When Nb2BP in P63/mmc is calculated with PET-OMAD-S (machine-learned potential), the volume is 13.9 Å³ per atom.
We ran DFT (LDA) on 2H-GaAs (-1.5% biaxial strain parallel to (11-20)) and found that its volume is 21.9 Å³ per atom. Experiment gives unstrained GaAs (F-43m) a volume of 22.59 Å³/atom (diffraction).
When ScGa2N3 in Cmc2_1 is calculated with PET-OMAD-S+D3(BJ) (machine-learned potential), the volume is 12.0 Å³ per atom.
When Cu2CdGeSSe3 in Cm (at 2 GPa) is calculated with r2SCAN0, the volume is 21.5 Å³ per atom.
We ran HSE03 on HfMoB2 in Amm2 and found that its volume is 11.3 Å³ per atom.
We ran DFT-PBEsol on Y6N3S2O in C2/m and found that its volume is 16.1 Å³ per atom.
When PtPdZn in I4mm is calculated with PET-OMat-S (machine-learned potential), the volume is 14.8 Å³ per atom.
When BaZnMgTe3 in Cmcm is calculated with DFT-PBEsol, the volume is 29.6 Å³ per atom.
We ran DFT-r2SCAN on Sc3PtZn3Si2 in P-62m and found that its volume is 16.8 Å³ per atom.
We ran DFT-HSE06 on BaPBiO6 in P312 and found that its volume is 14.5 Å³ per atom.
We ran DFT-r2SCAN on SrMg2PtIn in I4mm and found that its volume is 24.7 Å³ per atom.
We ran BLYP on B4N3As in P3m1 and found that its volume is 8.0 Å³ per atom.
We ran DFT-HSE06 on ordered Mg0.4Cd0.6Se in R-3m and found that its volume is 22.0 Å³ per atom.
When ordered NbAs0.5P0.5 in Imm2 is calculated with DFT-PBEsol, the volume is 16.3 Å³ per atom.
We ran MACE-MPA-0 (machine-learned potential) on NaIn2I3 in Immm (-1.5% biaxial strain in the (010) plane) and found that its volume is 40.2 Å³ per atom.
We ran r2SCAN+rVV10 on Ti4InC2S in P-6m2 and found that its volume is 13.6 Å³ per atom.
When GeSiO4 in P2221 is calculated with MACE-MPA-0 (machine-learned potential), the volume is 16.3 Å³ per atom.
We ran DFT-PBEsol on SrCaTi2SnO8 in Cm and found that its volume is 13.3 Å³ per atom.
When HfTiNbAu in P4mm is calculated with DFT-PBEsol, the volume is 17.8 Å³ per atom.
We ran DFT-r2SCAN on MoHfTaC3 in Imm2 and found that its volume is 11.2 Å³ per atom.
We ran r2SCAN+rVV10 on CrCuTe4 in P2/m (+3% biaxial strain parallel to (100)) and found that its volume is 27.2 Å³ per atom.
We ran DFT-r2SCAN on BeHgSn2As4 in I-4 and found that its volume is 25.2 Å³ per atom.
When ScAuF4 in P4/mmm is calculated with SevenNet-0 (machine-learned potential), the volume is 13.7 Å³ per atom.
When 1T-HfS2 in P-3m1 is calculated with r2SCAN+D3(BJ), the volume is 22.2 Å³ per atom.